PBEsol run on LiAg3H4F8 [#166], at 1.5 GPa finished: theoretical band gap = 1.70 eV
vdW-DF-C09 run on NbSSe [#160] finished: theoretical band gap = 0.00 eV
SevenNet-l3i5 (machine-learned potential) run on Ti3NbO8 [P2/m], +3% biaxial strain in the (100) plane finished: energy relative to the unstrained cell = 15.49 meV/atom, mean in-plane stress, positive in tension = 7.481 GPa
r²SCAN run on RbKNb2O6 [P4/mmm], +0.8% uniaxial strain along [001] finished: theoretical band gap = 1.88 eV
LDA run on Sr2AlNbO6 [#123], (001) plane strained biaxially by -0.8% finished: energy relative to the unstrained cell = 2.108 meV/atom, mean in-plane stress, positive in tension = -3.516 GPa
HSE06@PBE run on In4BP5 [#8] finished: theoretical band gap = 1.00 eV
PBE run on ordered Sc0.75Ga0.25N [#12], at 6 GPa finished: volume = 10.8 Å³ per atom
PET-OMAD-S (machine-learned potential) run on ordered Ga0.2Al0.8Sb [#44], (010) plane strained biaxially by -1.5% finished: volume = 28.4 Å³ per atom
PBE run on ordered Hf0.5Zr0.5O2 [#14] finished: theoretical band gap = 3.77 eV
MACE-MPA-0 (machine-learned potential) run on hP12-WB2 finished: elastic constant C44 = 157.5 GPa, Poisson's ratio (Hill average) = 0.258, longitudinal speed of sound in a polycrystal = 6.879 km/s, transverse speed of sound in a polycrystal = 3.926 km/s, elastic Debye temperature = 617.5 K
LDA run on CrTiTaN3 [P-3m1] finished: theoretical band gap = 0.00 eV
PBE+D3(BJ) run on Bi3Te2Se [#156], (0001) plane strained biaxially by -2.4% finished: theoretical band gap = 0.16 eV
r2SCAN+D3(BJ) run on P-AuBr, (001) plane strained biaxially by -2.4% finished: volume = 27.0 Å³ per atom [lab value: unstrained AuBr (P42/ncm): volume = 28.02 Å³/atom (diffraction)]
PBEsol run on ordered PtGe0.5Si0.5 [#31], at 20 GPa finished: volume = 14.2 Å³ per atom
PBEsol run on Ga2AlN3 [#186] finished: volume = 11.1 Å³ per atom
PBEsol run on ordered Sn0.5Ge0.25Si0.25 [#160], uniaxial strain ∥ [0001]: -1% (remark: doubtful) finished: mean Fermi velocity = 4.643 10⁵ m/s
GFN1-xTB (tight binding) run on Ge3Sn [P-4m2], -2.4% uniaxial strain along [110] finished: energy relative to the unstrained cell = 2.776 meV/atom, uniaxial stress, positive in tension = -1.370 GPa
SevenNet-0 (machine-learned potential) run on Pt2Si [#194] (remark: doubtful: it relaxed to a cell whose proportions differ from the given one's by over 8%) finished: volume = 14.8 Å³ per atom [lab value: Pt2Si (I4/mmm): volume = 15.49 Å³/atom (diffraction)]
PBE run on ordered Sc0.8In0.2N [#166] finished: theoretical smallest direct gap = 1.396 eV
LDA run on ordered W0.75Mo0.25O3 [#107], uniaxial strain ∥ [110]: +2% (remark: doubtful) finished: energy relative to the unstrained cell = 3.520 meV/atom
PBEsol run on ZrNF [#216] finished: bulk modulus = 215 GPa
r²SCAN run on MnP-type NiSi finished: volume = 11.9 Å³ per atom [lab value: volume = 12.09 Å³/atom (diffraction)]
SevenNet-l3i5 (machine-learned potential) run on AgZn3SbO6 [#167] finished: volume = 13.0 Å³ per atom
PBE run on InGaAl2N4 [#111], +2% strain along [100], no Poisson relaxation finished: energy relative to the unstrained cell = 3.510 meV/atom, uniaxial stress, positive in tension = 4.788 GPa
SevenNet-0 (machine-learned potential) run on GeSi2N4 [#160], (11-20)-plane biaxial strain: +3.6%, cell clamped out of plane finished: energy relative to the unstrained cell = 47.05 meV/atom, mean in-plane stress, positive in tension = 20.59 GPa
PBE run on wurtzite ZnS [#186], +1.2% [11-20]/[1-100] shear strain finished: lowest optical phonon at the zone centre (negative if imaginary) = 67.27 cm⁻¹
MACE-MPA-0 (machine-learned potential) run on RhIr3O8 [Cmmm] finished: bulk modulus = 240 GPa
SevenNet-l3i5 (machine-learned potential) run on HfS2 [#137] finished: lowest optical phonon at the zone centre (negative if imaginary) = 36.35 cm⁻¹
LDA run on Na2Au2TeSe [P4mm], at 1.5 GPa finished: volume = 21.1 Å³ per atom
r²SCAN run on Ti5C2N3 [#12], (001) plane strained biaxially by +1% finished: density of states within about 0.2 eV of the Fermi level = 0.340 states/eV per atom, energy relative to the unstrained cell = 3.667 meV/atom, mean in-plane stress, positive in tension = 6.153 GPa
PBE+U run on CaTlFeF6 [#163] finished: energy of formation = -3.02 eV per atom
LDA run on LiCdH2 [#123], at 2.5 GPa finished: density of states within about 0.2 eV of the Fermi level = 0.158 states/eV per atom, mean Fermi velocity = 9.764 10⁵ m/s